DFT results

Task: estimate the r2SCAN+U result for Ba3LaMo3O12 (space group P-1).
Answer: spin-spiral stabilization energy relative to the most stable collinear configuration 1.6 meV per magnetic atom, turn angle per unit length of the magnetic spiral 183 ° per nm, modulation period of the spiral spin structure 20 Å and departure from collinearity between the closest mutually rotated neighbouring moments in the spiral 79 degrees

Q: What does DFT-r2SCAN give for NaAl(CO3)2 (space group R-3)?
A: The ΔE_f is -2.09 eV per atom.

Q: What does DFT-r2SCAN give for SrTiF6 (space group R-3m)?
A: The atomic volume is 12.9 A^3/atom.

Task: estimate the DFT-r2SCAN result for LuScOsAu (space group P4/nmm).
Answer: density 13.48 g/cm3, cohesive energy E_c 5.57 eV per atom and total density of states (TDOS) at E_F 0.518 per eV per atom

Task: estimate the DFT-r2SCAN result for the (311) facet of Ba2BiGaO6 (space group Fm-3m).
Answer: E_vac − E_F 4.17 eV

Q: What does rev-vdW-DF2 give for Tb2SI2 (space group R-3m)?
A: The density is 6.79 g/cm3, the decomposition energy (negative if stable) is -55 meV atom⁻¹ and the total density of states (TDOS) at E_F is 0.26 per eV per atom.

Task: estimate the r2SCAN+U result for Ac2FeAlO6 (space group P4/mbm).
Answer: density 8.68 g/cm3 and decomposition energy (negative if stable) 10 meV atom⁻¹

Task: estimate the r2SCAN+DMFT at 600 K with a fixed double counting result for Ti4N5 (space group I4/m).
Answer: smaller of the magnetic-ion shares of the valence and conduction band edge states in DMFT, taken as 0 when no gap exists or a wide band sets it 0.00 %

Q: What does DFT-r2SCAN give for TiMoPt2 (space group Pmmm)?
A: The magnetic moment per atom is 0.00 μ_B/atom.

Task: estimate the DFT-r2SCAN result for the (100) surface of BaLaYHfO6 (space group P21).
Answer: surface energy 1.17 J m-2

Q: What does r2SCAN+rVV10 give for Y3HfO(OH)11 (space group P1)?
A: The bulk modulus K is 93 GPa.

Q: What does DFT-r2SCAN give for CoGaGe2 (space group P2/c)?
A: The ΔE_f is -0.06 eV per atom.

Q: What does r2SCAN+rVV10 give for In2HfGeTe6 (space group P-3m1)?
A: The magnetic moment per atom is 0.00 μ_B/atom.

Q: What does DFT-r2SCAN give for BaPd6TiS8 (space group Pm-3)?
A: The atomic volume is 18.6 A^3/atom.

Q: What does r2SCAN+U give for Cu3NiO6 (space group P21/c)?
A: The ΔE_f is -0.67 eV per atom.

Task: estimate the DFT-r2SCAN result for NaRh2NbO6 (space group C2/m).
Answer: magnetic moment per atom 0.00 μ_B/atom

Task: estimate the r2SCAN+rVV10 result for Ag2ZnSb (space group P-3m1).
Answer: density 8.33 g/cm3, decomposition energy (negative if stable) 104 meV atom⁻¹, cohesive energy E_c 2.64 eV per atom and total density of states (TDOS) at E_F 0.25 per eV per atom

Q: What does r2SCAN+U give for CdFeInO4 (space group Imma)?
A: The ΔE_f is -1.66 eV per atom.

Q: What does DFT-r2SCAN give for tetragonal Ruddlesden–Popper La4Ni3O10 (remark: the magnetic order is undecided)?
A: The maximum local magnetic moment is 1.27 μ_B, the magnetic polarization J is 0.05 T, the magnitude of the spin polarisation of the Fermi-level density of states is 24 % and the energy gain of the FM state over the most stable alternative spin configuration is -6 meV per magnetic atom.

Task: estimate the DFT-r2SCAN result for Mg2PtSi (space group P63/mmc).
Answer: shear elastic modulus 69 GPa and tensile modulus 170 GPa

Task: estimate the DFT-r2SCAN result for the (100) facet of Tb2CdGe2 (space group P4/mbm).
Answer: surface energy 1.18 J m-2

Q: What does r2SCAN+U give for SrCr3O4 (space group Pm-3n)?
A: The maximum local magnetic moment is 2.91 μ_B and the magnetic polarization J is 0.00 T.

Q: What does r2SCAN+rVV10 give for RuVO5 (space group P2/c)?
A: The atomic volume is 10.2 A^3/atom.

Q: What does DFT-r2SCAN give for Nb3Al2C (space group P4132)?
A: The magnetic moment per atom is 0.00 μ_B/atom.

Task: estimate the DFT-r2SCAN result for Co3Si5 (space group C2/m).
Answer: density 5.54 g/cm3, decomposition energy (negative if stable) 23 meV atom⁻¹, cohesive energy E_c 5.09 eV per atom and total density of states (TDOS) at E_F 0.22 per eV per atom

Q: What does DFT-HSE06 give for Sr5Bi6NiO12Br6 (space group Amm2)?
A: The theoretical bandgap energy is 3.34 eV.

Q: What does DFT-r2SCAN give for Nb3Ag5 (space group Cmmm)?
A: The ΔE_f is 0.33 eV per atom.

Q: What does r2SCAN+U give for Sr3NiO4 (space group Pmmn)?
A: The ΔE_f is -2.56 eV per atom.

Q: What does r2SCAN+rVV10 give for 1T-MoS2?
A: The bulk modulus K is 52 GPa.
When MoS2 (P63/mmc) is measured, the bulk modulus is 53.4 GPa (powder, energy-dispersive synchrotron XRD in a diamond anvil cell).

Task: estimate the PBEsol+DMFT at 573 K with U = 6.6 eV, J = 0.84 eV and a fixed double counting, paramagnetic result for D019 Co3Pt (space group P63/mmc) (u: 6.6, j: 0.84, double counting: fixed, bands: pbesol, kelvin: 573).
Answer: band gap of the paramagnetic state from DMFT 0.0 eV, m*/m_DFT from DMFT 2.20, DMFT Sommerfeld coefficient C_el/T per formula unit 71.1 mJ/(mol K²), DMFT long-time local moment along one axis in the paramagnetic state, maximum over sites 0.90 μ_B and largest equal-time local moment ⟨m_z²⟩^(1/2) from dynamical mean-field theory (DMFT) 1.66 μ_B

Task: estimate the DFT-r2SCAN result for the (312) facet of NiBe (space group P213) (non-spin-polarized).
Answer: surface energy 2.49 J m-2

Task: estimate the DFT-r2SCAN result for VMo3S8 (space group P-6m2).
Answer: shear elastic modulus 27 GPa and tensile modulus 67 GPa